DFT results

| Crystal | Space group | Theory | Remark | Result | lab value |
|---|---|---|---|---|---|
| CoMoMg | P4mm, no. 99 | DFT-r2SCAN | the magnetic order is undecided | largest site-resolved magnetic moment 2.06 μB; saturation magnetic polarisation J_s 0.34 T; spin polarization ratio at the Fermi energy (absolute value) 28 %; energy change from FM to the most stable non-FM ordering -3 meV per magnetic atom | - |
| MnBiO₃ | P2₁/c, no. 14 | r2SCAN+U | - | largest site-resolved magnetic moment 4.00 μB; saturation magnetic polarisation J_s 0.77 T; energy change from FM to the most stable non-FM ordering 56 meV per magnetic atom | MnBiO3 (monoclinic distorted perovskite, C2/c): saturation moment per atom 0.72 μB (ceramic, 5 K, magnetometry); MnBiO3 (monoclinic perovskite, C2): ordered moment 3.2 μB (for Mn, 20 K, neutron powder diffraction) |
| MoVS₄F | P1̄, no. 2 | r2SCAN+rVV10 | - | largest site-resolved magnetic moment 1.54 μB; saturation magnetic polarisation J_s 0.00 T; spin polarization ratio at the Fermi energy (absolute value) 0.00 %; energy change from FM to the most stable non-FM ordering -6 meV per magnetic atom | - |
| Rh₃CrO₆ | P2₁/c, no. 14 | DFT-HSE06 | - | largest site-resolved magnetic moment 2.42 μB; saturation magnetic polarisation J_s 0.00 T; energy change from FM to the most stable non-FM ordering -11 meV per magnetic atom | - |
| Ge2MoS7 | C2/m | r2SCAN+rVV10 | - | largest site-resolved magnetic moment 0.36 μB; saturation magnetic polarisation J_s 0.00 T; energy change from FM to the most stable non-FM ordering -2 meV per magnetic atom | - |
| HfMn4 | I4/m | DFT-r2SCAN | - | largest site-resolved magnetic moment 3.55 μB; saturation magnetic polarisation J_s 0.00 T; spin polarization ratio at the Fermi energy (absolute value) 0.00 %; energy change from FM to the most stable non-FM ordering -41 meV per magnetic atom | - |
| FeRhO₆S | Fddd, no. 70 | r2SCAN+U+rVV10 | - | largest site-resolved magnetic moment 3.67 μB; saturation magnetic polarisation J_s 0.00 T; energy change from FM to the most stable non-FM ordering -33 meV per magnetic atom | - |
| NiSi₂S₅ | Cmcm, no. 63 | r2SCAN+rVV10 | - | largest site-resolved magnetic moment 1.41 μB; saturation magnetic polarisation J_s 0.00 T; energy change from FM to the most stable non-FM ordering -8 meV per magnetic atom | - |